Computed values

B2 PdAl, platinum-for-aluminum substitution (PtAl), 12.5% Pt-doped
functional: SCAN
DOS within ~0.4 eV of EF: 0.344 states/eV per atom

Rh2Ni2AsP (space group No. 99), antimony-for-arsenic substitution (SbAs), 1 in every 4 substituted
functional: DFT-r2SCAN
DOS within ~0.4 eV of EF: 0.217 states/eV per atom

Y2Sn3Sb (space group I41/amd), Ge substituting for Sn (12-fold site), 1 in 12
functional: DFT-r2SCAN
DOS within ~0.4 eV of EF: 0.339 states/eV per atom

NpPd5Al2 (space group No. 69)
functional: DFT (LDA)
DOS within ~0.4 eV of EF: 1.198 states/eV per atom
largest atomic spin magnetic moment: 3.246 μ_B

HfNbTi2O8 (space group Pmm2), N substituting for O (site 8 of 8), 1 in 16
functional: DFT (LDA)
DOS within ~0.4 eV of EF: 0.235 states/eV per atom

HfNi4Al3 (space group No. 166), lead-for-aluminum substitution (PbAl) (8-fold site), 1 in every 12 substituted
functional: r²SCAN+rVV10+SOC
DOS within ~0.4 eV of EF: 0.484 states/eV per atom

Sc4NS (space group No. 12), bromine-for-sulfur substitution (BrS), 1 in every 6 substituted
functional: DFT-HSE06
DOS within ~0.4 eV of EF: 0.460 states/eV per atom

Mg2Pt9Ga (space group No. 123), neutral antisite gallium on the magnesium sublattice (GaMg), 24 atoms/cell
functional: DFT-r2SCAN
DOS within ~0.4 eV of EF: 0.660 states/eV per atom

Hf5Si4 (space group No. 92)
functional: r²SCAN+SOC
DOS within ~0.4 eV of EF: 0.483 states/eV per atom

Ge4Si5C3 (space group No. 156), neutral antisite germanium on the carbon sublattice (GeC) (site 2 of 3), 36 atoms/cell
functional: HSE12s
DOS within ~0.4 eV of EF: 0.114 states/eV per atom

Ta3Nb4CN6 (space group P3m1), As substituting for N (site 1 of 6), 16.7% As
functional: DFT-r2SCAN
DOS within ~0.4 eV of EF: 0.272 states/eV per atom

hcp Ru, substitutional silver atom (AgRu), 2.78% Ag-doped
functional: vdW-DF-C09
DOS within ~0.4 eV of EF: 0.810 states/eV per atom

Sr3Pt4Ge2 (space group No. 12), lanthanum-for-strontium substitution (LaSr) (12-fold site), 1 in every 9 substituted
functional: DFT-HSE06
DOS within ~0.4 eV of EF: 0.332 states/eV per atom

RhPt5In2 (space group Pbam)
functional: WC
DOS within ~0.4 eV of EF: 0.804 states/eV per atom

BaIr2O6 (space group P-31m), neutral O interstitial, 27-atom cell
functional: BLYP
DOS within ~0.4 eV of EF: 0.620 states/eV per atom

La4PAsSb2 (space group No. 10), tellurium-for-antimony substitution (TeSb) (site 2 of 2), 1 in every 8 substituted
functional: DFT-r2SCAN
DOS within ~0.4 eV of EF: 0.147 states/eV per atom

Fe2O3 (space group No. 167), nickel-for-iron substitution (NiFe), 1 in every 16 substituted
functional: DFT-r2SCAN
DOS within ~0.4 eV of EF: 0.302 states/eV per atom
spin polarization ratio near the Fermi energy: -45.26 %
total magnetic moment per cell: 61.98 μ_B
largest atomic spin magnetic moment: 4.072 μ_B

Sc2Pt2Ga (space group No. 71), silicon-for-gallium substitution (SiGa), 1 in every 6 substituted
functional: DFT-PBEsol
DOS within ~0.4 eV of EF: 0.674 states/eV per atom

Mg3Ge2 (space group No. 127)
functional: TM
DOS within ~0.4 eV of EF: 0.298 states/eV per atom

ZrNbPd12Sb2 (space group No. 139)
functional: DFT-PBEsol
DOS within ~0.4 eV of EF: 0.494 states/eV per atom
GH: 68.37 GPa
Hill-averaged Young's modulus: 183.0 GPa
Γ-point frequency of the computational cell's topmost phonon branch: 201.7 cm^-1
mixing energy relative to ZrPd6Sb and NbPd6Sb in the P4/mmm structure: -1.007 meV/atom
νH: 0.339

Ag7Al (space group No. 123)
functional: r²SCAN-L
remark: doubtful
DOS within ~0.4 eV of EF: 0.299 states/eV per atom

LaAuAs (space group No. 156), neutral carbon interstitial defect (C_i), 27 atoms/cell
functional: vdW-DF-C09
DOS within ~0.4 eV of EF: 0.452 states/eV per atom

CuInCr4S8 (space group F-43m)
functional: DFT (LDA)
DOS within ~0.4 eV of EF: 0.268 states/eV per atom
spin polarization ratio near the Fermi energy: 72.82 %
largest atomic spin magnetic moment: 2.765 μ_B
expt.: ordered moment 2.54 μB (A-site ordered spinel (breathing pyrochlore), for Cr, 2 K, powder neutron diffraction)

Ba3FeRuO8 (space group No. 160)
functional: DFT-PBEsol
remark: doubtful: the average over energy may be far from the value at the Fermi level itself, and can even change the other way
DOS within ~0.4 eV of EF: 0.508 states/eV per atom

MgY2Cu2 (space group P4/mbm), neutral Mg vacancy, 30-atom cell
functional: DFT-r2SCAN
DOS within ~0.4 eV of EF: 0.815 states/eV per atom

A15 Nb3Si (space group Pm-3n)
functional: HISS
DOS within ~0.4 eV of EF: 0.846 states/eV per atom

Mn4ZrTiSe8 (space group No. 2)
functional: DFT-PBEsol
DOS within ~0.4 eV of EF: 0.650 states/eV per atom
spin polarization ratio near the Fermi energy: -0.26 %
largest atomic spin magnetic moment: 3.388 μ_B
mixing energy relative to Mn2TiSe4 and Mn2ZrSe4 in the C2/m structure: 6.198 meV/atom

Hf4ZnAlN2 (space group No. 187)
functional: DFT-PBEsol
DOS within ~0.4 eV of EF: 0.321 states/eV per atom

ScCu4Al (space group No. 216), germanium-for-aluminum substitution (GeAl), 1 in every 4 substituted
functional: SOGGA
DOS within ~0.4 eV of EF: 0.280 states/eV per atom

Ni2AuSn4 (space group R-3m), neutral Ni interstitial, 28-atom cell
functional: DFT-HSE06
DOS within ~0.4 eV of EF: 0.281 states/eV per atom

ScNi2Sb (space group No. 225), gallium-for-antimony substitution (GaSb), 1 in every 8 substituted
functional: WC
DOS within ~0.4 eV of EF: 0.530 states/eV per atom

Y3GeC (space group No. 63), neutral nitrogen interstitial defect (N_i), 30 atoms/cell
functional: DFT-r2SCAN
DOS within ~0.4 eV of EF: 0.528 states/eV per atom